First-principles data

PBEsol predicts that antifluorite Mg₂Ge has a polycrystalline longitudinal sound velocity of 5.963 km/s, a vt (polycrystal) of 3.750 km/s and a ΘD (elastic) of 442.1 K. Experimentally, it has a Debye temperature of 488 K (calorimetric, specific heat).
PET-OMat-S (machine-learned potential) gives orthorhombic In₂GaP₃ (Imm2, No. 44) a bulk modulus of 63 GPa.
PBE gives rhombohedral FeBS₃ (R3̄c, No. 167) a mean atomic volume of 13.9 Å³ per atom.
PBEsol predicts that orthorhombic Hf₂ZrTiO₈ (C222, No. 21) (biaxial ε∥ = +4.5%, (001) plane) has a longest Ti bond length in the first coordination shell of 2.093 Å and an out-of-plane strain ε⊥ for the (001) orientation of -5.506 %.
PBE+D3 gives wurtzite CdS (P63mc) a bulk modulus of 59 GPa. Experiment gives CdS (P63mc) a bulk modulus of 62 GPa.
PBE+D3(BJ) gives orthorhombic MgSnO₂ (Imma, No. 74) (uniaxial strain ∥ [010]: +0.5%) a mean atomic volume of 16.4 Å³ per atom.
PBEsol gives tetragonal MnCuCd₂ (P4/mmm, No. 123) (biaxial ε∥ = +2.4%, (001) plane) a magnetization M of 0.88 μ_B/atom.
r2SCAN predicts that Ru9Rh (P-6m2) (+1.2% biaxial strain in the (0001) plane) has a N(E) within ~0.2 eV of EF of 0.853 states/eV per atom, a total energy per atom referenced to zero strain of 7.283 meV atom⁻¹ and an average in-plane stress (tensile positive) of 7.617 GPa.
PET-OMAD-S (machine-learned potential) gives monoclinic TiNbN₂ (C2/m, No. 12) (uniaxial strain ∥ [100]: +1.6%) a mean atomic volume of 10.0 Å³ per atom.
PET-OMAD-S+D3(BJ) (machine-learned potential) gives trigonal PbCdI₄ (P3m1, No. 156) (remark: without LO-TO splitting) a highest optical phonon frequency at Γ of 141 cm⁻¹.
r2SCAN gives tetragonal SnSi₃ (P4̄m2, No. 115) ((001)-plane biaxial strain: +3%, cell clamped out of plane) a total energy per atom referenced to zero strain of 22.22 meV atom⁻¹ and an average in-plane stress (tensile positive) of 4.798 GPa.
PBE+D3(BJ) predicts that trigonal In₃GaSe₄ (P3m1, No. 156) has a length of lattice vector a of 3.967 Å, a lattice constant c of 16.45 Å, a theoretical density of 5.410 g/cm³ and an average distance from each atom to its closest neighbor of 2.617 Å.
PBEsol predicts that monoclinic ZrVMoSi₆ (P2, No. 3) (biaxial ε∥ = -0.8%, (001) plane) has a calculated energy gap of 0.00 eV.
PBEsol gives TiPd2Cd (P4/mmm) a formation energy of -0.52 eV atom⁻¹.
r2SCAN0 gives BaLa2TiO6 (R32) (at 2 GPa) a calculated energy gap of 4.51 eV.
BLYP predicts that trigonal PdNi₇Si₄ (P3̄m1, No. 164) (P = 5 GPa) has a calculated energy gap of 0.00 eV.
PBEsol predicts that hcp Ag (P63/mmc) (-2.4% biaxial strain in the (0001) plane) has a N(E) within ~0.2 eV of EF of 0.287 states/eV per atom and an average vF of 13.43 10⁵ m/s.
LDA gives tetragonal In₂AlP₂As (I4̄m2, No. 119) a lowest Γ-point phonon frequency excluding acoustic modes (imaginary reported as negative) of 55.30 cm⁻¹.
PBE predicts that hexagonal LiO (P63/mmc) has a mean atomic volume of 8.5 Å³ per atom. As measured, it has a volume of 8.37 Å³/atom (diffraction).
PBE+U predicts that hexagonal Eu₃Ge₂Si₃ (P6̄2c, No. 190) has a magnetization M of 2.65 μ_B/atom.
HSEsol predicts that a sheet of Ge2SSe has a calculated lowest direct bandgap of 1.475 eV.
PBEsol gives cubic LaLi (Pm3̄m, No. 221) (keeping the LaMg lattice) an average distance from each atom to its closest neighbor of 3.382 Å and a mean Li-site bond distance (CN = 8) of 3.382 Å.
revTPSS predicts that trigonal Ge₃C (P3m1, No. 156) has a N(E) within ~0.2 eV of EF of 0.169 states/eV per atom.
LDA gives CuAu-type NiPt a N(E) within ~0.2 eV of EF of 1.820 states/eV per atom, an average vF of 3.040 10⁵ m/s and a maximum spin magnetic moment on a single atom of 0.000 Bohr magnetons. In experiments on Ni0.5Pt0.5 (alloy, Fm-3m), the ordered moment is 0.28 μB (for Ni, magnetic diffuse neutron scattering).